DFT results

Pb2Cd3HgSe2Te4 [Cm, monoclinic] / PET-MAD-S 1.6 (machine-learned potential) / ΔHf -0.50 eV atom⁻¹
In3Al3AsP5 [Cm, monoclinic] / DFT (r2SCAN) / ΔHf -0.53 eV atom⁻¹
t-zirconium(IV) oxide / DFT (PBE) (remark: doubtful: it includes the strain energy of another functional's geometry) / ΔHf -3.41 eV atom⁻¹ [measured: ZrO2 (monoclinic, P21/c): formation enthalpy -1080 kJ/mol, or -3.73 eV/atom (298 K)]
GST-124 [R3m, rhombohedral] / DFT-LDA (remark: doubtful: it includes the strain energy of another functional's geometry) / ΔHf -0.09 eV atom⁻¹ [measured: GeSb2Te4 (layered tetradymite-like, R-3m): formation enthalpy -79.14 kJ/mol, or -0.1172 eV/atom (298 K, silver-saturated, extrapolated from 455-505 K, EMF of galvanic cells)]
In3Ga3As2P3Sb [Pm, monoclinic] / MS2 (remark: doubtful: it includes the strain energy of another functional's geometry) / ΔHf -0.22 eV atom⁻¹
Mg2SnSiO6 [Cc, monoclinic] / rSCAN (remark: doubtful: it includes the strain energy of another functional's geometry) / ΔHf -2.61 eV atom⁻¹
Zr2TiSi3O12 [P2] / DFT (PBEsol) (remark: doubtful: it includes the strain energy of another functional's geometry) / ΔHf -3.02 eV atom⁻¹
δ′-Ti2N [I41/amd] / DFT (PBEsol) / ΔHf -1.48 eV atom⁻¹ [measured: Ti2N (P42/mnm): formation enthalpy -397.4 kJ/mol, or -1.373 eV/atom (handbook value quoted as experimental)]
diantimony tritelluride [R-3m, rhombohedral], free-standing 2D crystal, 1 layer / PBEsol+D3(BJ) / ΔHf 0.03 eV atom⁻¹
Sr2Ba2IrRhO8 [Amm2, orthorhombic] / SevenNet-0 (machine-learned potential) / ΔHf -1.95 eV atom⁻¹
orthorhombic beta-lithium aluminium oxide / DFT (PBEsol) / ΔHf -2.80 eV atom⁻¹ [measured: LiAlO2 (P41212): formation enthalpy -1190 kJ/mol (298 K, Kubaschewski's thermochemical tables)]
GeSiN2O [Cm, monoclinic] / DFT (PBE) / ΔHf -1.01 eV atom⁻¹
tin(IV) oxide [P42/nmc, tetragonal] / DFT (PBE) / ΔHf -1.46 eV atom⁻¹ [measured: SnO2 (rutile, P42/mnm): formation enthalpy -138.8 kcal/mol]
2H-SnS2 [P-3m1], sheet, 1 layer / PET-OMat-S+D3(BJ) (machine-learned potential) / ΔHf -0.47 eV atom⁻¹
ordered Ge2.5Si0.5N4 [F-43m, cubic] / revPBE+D3(BJ) (remark: doubtful: it includes the strain energy of another functional's geometry) / ΔHf -0.19 eV atom⁻¹
Rb4PdPtC4 [C2/m, monoclinic] / DFT (r2SCAN) (remark: doubtful: it includes the strain energy of another functional's geometry) / ΔHf -0.14 eV atom⁻¹
CsKNa2 [P4/mmm] / SCAN (remark: doubtful: it includes the strain energy of another functional's geometry) / ΔHf 0.04 eV atom⁻¹
MgCd5S3Te3 [Pm, monoclinic] / LAK (remark: doubtful: it includes the strain energy of another functional's geometry) / ΔHf -0.84 eV atom⁻¹
MgCd2ZnO4 [Pmmm] / DFT (PBEsol) / ΔHf -1.45 eV atom⁻¹
columbium carbide [P63/mmc, hexagonal] / DFT (r2SCAN) / ΔHf -0.59 eV atom⁻¹ [measured: NbC (Fm-3m): formation enthalpy -138.9 kJ/mol (298 K)]
WMo5 [P2/m, monoclinic] / DFT (PBEsol) / ΔHf 0.00 eV atom⁻¹
magnesium germanium nitride [P3m1, trigonal] / PET-OMat-S (machine-learned potential) / ΔHf -0.43 eV atom⁻¹
Pt4O4SeS3 [P3m1, trigonal], free-standing 2D crystal, 1 layer / DFT (PBE) (remark: doubtful: it includes the strain energy of another functional's geometry) / ΔHf -0.29 eV atom⁻¹
MnVP2 [Pmn21, orthorhombic] / DFT (PBE) (remark: doubtful: it includes the strain energy of another functional's geometry) / ΔHf -0.65 eV atom⁻¹
TaWS4 [Cm, monoclinic] / optB86b-vdW (remark: doubtful: it includes the strain energy of another functional's geometry) / ΔHf -1.09 eV atom⁻¹
ordered LiCl0.5Br0.5 [P3m1, trigonal] / DFT (PBE) (remark: doubtful: it includes the strain energy of another functional's geometry) / ΔHf -1.75 eV atom⁻¹
ordered InTe0.5Se0.5 [R3m, rhombohedral] / PBE+D3(BJ) / ΔHf -0.37 eV atom⁻¹
K2ZnTe2 [Ibam, orthorhombic] / PET-OMat-S (machine-learned potential) / ΔHf -0.89 eV atom⁻¹
Al4PAs3 [Amm2] / DFT-LDA / ΔHf -0.53 eV atom⁻¹
ordered Sn0.25Si0.25Ge0.5 [R3m, rhombohedral] / PBE+D3 (remark: doubtful: it includes the strain energy of another functional's geometry) / ΔHf 0.10 eV atom⁻¹
ordered GeS0.5Te0.5 [Cm, monoclinic] / MS2 (remark: doubtful: it includes the strain energy of another functional's geometry) / ΔHf -0.11 eV atom⁻¹
B1 barium monotelluride / PBE+rVV10L (remark: doubtful: it includes the strain energy of another functional's geometry) / ΔHf -1.80 eV atom⁻¹ [measured: formation enthalpy -266 kJ/mol (NaCl type (B1), 298 K)]